TiTa₂AgZnSn₂Ge (space group P4bm, tetragonal) by r²SCAN => net moment 0.03 μB/atom
CuAlTe₂ (space group I4̄2d, tetragonal) by r²SCAN => density 5.24 g/cm³, energy above competing phases -35 meV/atom, cohesive energy 3.43 eV/atom; vs lab value: density = 5.5 g/cm³ (chalcopyrite)
Cu₃ZnTe₄(205) surface (space group Cm, monoclinic) by r2SCAN+rVV10 => surface energy 0.49 J/m2
SrZrO₃ (space group C222₁, orthorhombic) by DD-r2SCANH with spin-orbit coupling => excess of the least direct gap over the band gap by DD-r2SCANH 0.00 eV
MgZnGa₂AlAs₃S₂ (space group R3m, rhombohedral) by HSE06 => calculated band gap 1.47 eV
Mn₃Cu₂(101) surface (space group I4/mmm, tetragonal) by r²SCAN => work function 3.99 eV
AlWO₄ (space group P1̄, triclinic) by r2SCAN+U => volume 9.8 Å³/atom; vs lab value: AlWO4 (C2/m): volume = 9.78 Å³/atom (diffraction)
TiO(SO₃) (space group P2₁/c, monoclinic) by r²SCAN => volume 13.2 Å³/atom
WNi₃P₄ (space group P1̄, triclinic) by r2SCAN+rVV10 => density 7.64 g/cm³, energy above competing phases 136 meV/atom, cohesive energy 5.04 eV/atom, states at Fermi level 0.43 per eV per atom
CsFeMoO₅ (space group P3₁, trigonal) by r²SCAN => energy of formation -2.02 eV/atom
Ni₄Sb₃Te₂ (space group P6₃/mmc, hexagonal) by r²SCAN => shear modulus 22 GPa, Young's modulus 58 GPa
Ni₃Fe₆TeO₁₅ (space group R3c, rhombohedral) by r2SCAN+U => shear modulus 84 GPa, Young's modulus 221 GPa